DFT results

* rhombohedral HgZn₄Te₅ (R3m), +1% uniaxial strain along [0001]: r²SCAN lattice constant a 4.371 Å, lattice constant c 54.43 Å, density 6.084 g/cm³, mean distance to the nearest neighbour 2.673 Å, shortest distance from Te to its first shell of neighbours 2.649 Å, longest distance from Te to its first shell of neighbours 2.816 Å
* orthorhombic Hf₂ZrCo (Cmc2₁), -2.4% uniaxial strain along [100]: r²SCAN lattice constant a 3.120 Å, lattice constant b 10.78 Å, lattice constant c 9.104 Å, density 11.00 g/cm³, mean distance to the nearest neighbour 2.560 Å, shortest distance from Zr to its first shell of neighbours 2.559 Å
* orthorhombic NiAu₄Cu₃ (Pmmm): r²SCAN lattice constant a 3.465 Å, lattice constant b 4.073 Å, lattice constant c 8.140 Å, density 14.99 g/cm³, mean distance to the nearest neighbour 2.661 Å
* tetragonal BaAgCuSb₂ (P4/nmm): r²SCAN lattice constant a 4.772 Å, lattice constant c 11.08 Å, density 7.272 g/cm³, mean distance to the nearest neighbour 2.883 Å
* WO3 (Pbcn), at 12 GPa: HSE lattice constant a 7.096 Å, lattice constant b 7.398 Å, lattice constant c 7.198 Å, density 8.150 g/cm³, mean distance to the nearest neighbour 1.774 Å, shortest distance from O to its first shell of neighbours 1.751 Å [measured: WO3 (orthorhombic, Pbcn) at ambient pressure: density 7160 kg/m³ (298 K)]
* hexagonal LuV₂ (P6/mmm): GGA-PBEsol lattice constant a 4.493 Å, lattice constant c 2.944 Å, density 8.933 g/cm³, mean distance to the nearest neighbour 2.711 Å
* PbCd4Se5 (Imm2): HSE lattice constant a 4.380 Å, lattice constant b 22.64 Å, lattice constant c 6.243 Å, density 5.643 g/cm³, mean distance to the nearest neighbour 2.687 Å, shortest distance from Se to its first shell of neighbours 2.655 Å
* orthorhombic ScZr₂In₃ (Cmmm): r²SCAN lattice constant a 4.463 Å, lattice constant b 13.42 Å, lattice constant c 4.410 Å, density 7.187 g/cm³, mean distance to the nearest neighbour 3.137 Å, shortest distance from Sc to its first shell of neighbours 3.137 Å
* rhombohedral Hg₂Cd₃Se₃Te₂ (R3m): r²SCAN lattice constant a 4.475 Å, lattice constant c 54.68 Å, density 6.465 g/cm³, mean distance to the nearest neighbour 2.717 Å
* monoclinic Eu₃Fe₂O₅ (C2/m): PBE+U lattice constant a 21.44 Å, lattice constant b 3.525 Å, lattice constant c 4.009 Å, β of the conventional cell 100.6 °
* PdAuIn3 (P2/m): r²SCAN lattice constant a 5.634 Å, lattice constant b 4.618 Å, lattice constant c 8.141 Å, density 10.16 g/cm³, mean distance to the nearest neighbour 2.760 Å, β of the conventional cell 91.00 °
* CrB-type MnB, +3% biaxial strain in the (001) plane: GGA-PBEsol lattice constant a 3.000 Å, lattice constant b 7.757 Å, lattice constant c 2.877 Å, density 6.523 g/cm³, mean distance to the nearest neighbour 1.974 Å, shortest distance from B to its first shell of neighbours 1.795 Å [measured: MnB (Cmcm): a = 3.01, b = 7.639, c = 2.942 Å (single crystal, single-crystal X-ray diffraction, on the paper's own axes); unstrained MnB (Pnma): density 6.2 g/cm³ (288 K)]
* monoclinic N (C2/c), at 6 GPa: HSE06+D3 lattice constant a 5.476 Å, lattice constant b 3.451 Å, lattice constant c 6.265 Å, density 1.683 g/cm³, mean distance to the nearest neighbour 1.100 Å, shortest distance from N to its first shell of neighbours 1.100 Å [measured: N2 (solid) at ambient pressure: density 1.027 g/cm³]
* orthorhombic Cs₂Rb₂TeSe (Imma): GGA-PBEsol lattice constant a 8.377 Å, lattice constant b 8.387 Å, lattice constant c 16.69 Å, density 3.644 g/cm³, mean distance to the nearest neighbour 3.562 Å
* beta-Al₂TiO₅, -1.2% biaxial strain in the (001) plane: r²SCAN lattice constant a 3.552 Å, lattice constant b 9.236 Å, lattice constant c 9.764 Å, density 3.770 g/cm³, mean distance to the nearest neighbour 1.834 Å, shortest distance from O to its first shell of neighbours 1.812 Å [measured: Al2TiO5 (orthorhombic pseudobrookite type, Cmcm): a = 3.593, b = 9.431, c = 9.637 Å (powder, 300 K, Cmcm setting, time-of-flight neutron diffraction, on the paper's own axes); unstrained Al2TiO5 (orthorhombic, Cmcm): density 3.67 g/cm³ (298 K)]
* ZrSnTe10 (Amm2), at 2 GPa: r2SCAN+rVV10 lattice constant a 12.52 Å, lattice constant b 4.045 Å, lattice constant c 15.09 Å, density 6.457 g/cm³, mean distance to the nearest neighbour 2.952 Å, shortest distance from Te to its first shell of neighbours 2.853 Å